At the PBE level, A-type yttrium(III) oxide (0001) (5.9 Å thin film) shows an ionisation energy of 6.35 eV.

According to MACE-MPA-0 (machine-learned potential), a neutral W vacancy in Ta2WC3 [P21/m] (24-atom cell, from the pure elements) has an E_f of 1.77 eV.

At the PBE+D3(BJ) level, a sheet of 3R-NbS2 [R3m] (1 layer) shows an electronic density of states near the Fermi level (within about 0.2 eV) of 0.860 states/eV per atom.

According to LDA, a sheet of rhombohedral Bi2Se3 [R-3m] (2 layers) has a calculated minimum direct energy gap of 0.463 eV. When Bi2Se3 (tetradymite-type, 2 quintuple layers, R-3m) is measured, the optical gap is 0.8 eV (few layers, film, 2 layers, optical absorption).

At the r2SCAN level, tetragonal Ti2CaSrO6 [#121] shows a calculated maximum gap around the Fermi energy of 2.617 eV and a calculated energy separation between the highest filled and lowest empty states of 2.617 eV.

According to PBEsol, hexagonal TiN (titanium mononitride) [#187] has a unit-cell parameter a of 2.871 Å, a c-axis lattice parameter of 2.675 Å, a crystal density of 5.382 g/cm^3, a mean distance to the closest neighbouring atom of 2.130 Å and a minimum interatomic distance of 2.130 Å. Experimentally, TiN (cubic (fcc), Fm-3m) has a density of 5.4 g/cm³.

According to PBE+D3(BJ), a 2D slab of CdI2-type hafnium diselenide (2L) has an ionisation energy of 5.44 eV.

At the r2SCAN level, tetragonal ordered In0.8Ga0.2Sb (100) [#119] (7.0 Å thin film) shows a CBM depth below vacuum of 4.40 eV.

At the PBEsol level, the (001) surface of rutile MoO2 [P42/mnm] (7.9 Å film) shows a mean distance to the closest neighbouring atom of 1.900 Å, a distance between the top and bottom atomic planes of the slab of 5.992 Å and a minimum interatomic distance of 1.874 Å.

According to PBEsol, the (001) surface of RbLiF2 [C2/c] (7.7 Å film) has an ionisation energy of 6.06 eV.

According to GW (G0W0@PBEsol), rhombohedral AlInO3 [#155] has a calculated electronic band gap of 4.28 eV.

According to PBEsol, Cd substituting for Sn in Au5Sn [R32] (1 in 4) (remark: doubtful) has a ΔE_sub of 0.02 eV.